Calculations on tritin tetroxide (P42/mbc) with DFT (r2SCAN) yield a V/N of 17 Å³ per atom.
Calculations on NiNbTi4 (P4/mmm) with DFT (r2SCAN) yield a V/N of 16 Å³ per atom.
Calculations on Pd12GeBi3 (P4/mmm) with DFT (r2SCAN) yield a V/N of 17 Å³ per atom.
Calculations on Mg4ScY (F-43m) with DFT (r2SCAN) yield a V/N of 25 Å³ per atom.
With DFT (r2SCAN), we obtain for cobalt antimony sulfide (Pca21) a V/N of 17 Å³ per atom. Experiment gives CoSbS (Pmn21) a volume of 17.15 Å³/atom (diffraction).
Calculations on Cu3LaTe3 (R-3) with r2SCAN+rVV10 yield a V/N of 25 Å³ per atom.
With DFT (r2SCAN), we obtain for Al2ZnBa2 (Immm) a V/N of 32 Å³ per atom.
Calculations on Ru2Ba3NaO9 (P63/mmc) with DFT (r2SCAN) yield a V/N of 14 Å³ per atom. Measurements on it find a volume of 14.40 Å³/atom (293 K, diffraction).
With DFT (r2SCAN), we obtain for magnesium tetraphosphide (P41212) a V/N of 20 Å³ per atom. Experiment gives MgP4 (P21/c) a volume of 19.46 Å³/atom (diffraction).
Calculations on Au2Y (Cmcm) with DFT (r2SCAN) yield a V/N of 21 Å³ per atom.
Calculations on KCr5Te8 (C2/m) with r2SCAN+rVV10 yield a V/N of 27 Å³ per atom.
With DFT (r2SCAN), we obtain for Cr6C2N (P-31m) a V/N of 10 Å³ per atom.
With DFT (r2SCAN), we obtain for RhNiHfMg (F-43m) a V/N of 15 Å³ per atom.
Calculations on InSb3F18 (P-3c1) with r2SCAN+rVV10 yield a V/N of 13 Å³ per atom. Experiment gives InSb3F18 (P-3c1) a volume of 14.25 Å³/atom (200 K, diffraction).
Calculations on CuSc2Si2 (C2/m) with DFT (r2SCAN) yield a V/N of 17 Å³ per atom.
With DFT (r2SCAN), we obtain for TaKSiO5 (C2/c) a V/N of 13 Å³ per atom.